cubic P3 Sr4 (No. 220) / PBE / volume 28.7 Å³ per atom
Ca2TiFeO6 (P4/mmm) / PBEsol / volume 10.7 Å³ per atom
tetragonal Br1 Cl1 Cs2 I4 Sn1 (No. 107), +3% isotropic strain within the (001) plane / LDA / volume 36.4 Å³ per atom
stannite Cu2ZnSnS4, under uniaxial strain of +0.5% in the [001] direction / PBE / volume 20.5 Å³ per atom; vs observed: unstrained Cu2ZnSnS4 (I-4): volume 20.02 Å³/atom (293 K, diffraction)
hexagonal ordered Zr0.5Ti0.5N (No. 187) / PBEsol / volume 10.6 Å³ per atom
Ge2Sb2Se2Te3 (Cm) / PBEsol / volume 28.4 Å³ per atom
2H-ZnS / PBEsol / volume 19.2 Å³ per atom; vs observed: volume 19.81 Å³/atom (diffraction)
cubic Ni1 Si2 (No. 225) / GFN1-xTB (tight binding) / volume 15.0 Å³ per atom; vs observed: volume 13.17 Å³/atom (diffraction)
trigonal Mn1 S2 Zn1 (No. 156) / MACE-MPA-0 (machine-learned potential) / volume 21.2 Å³ per atom
trigonal Al3 Ga1 In2 N6 (No. 157), under uniaxial strain of +2.4% in the [0001] direction / MACE-MPA-0+D3(BJ) (machine-learned potential) / volume 12.4 Å³ per atom
tetragonal Ni1 Si2 Ta1 (No. 139) / rev-vdW-DF2 / volume 13.6 Å³ per atom
monoclinic ordered YTa0.5Nb0.5O4 (No. 5), under uniaxial strain of +0.75% in the [001] direction / PBEsol / volume 12.1 Å³ per atom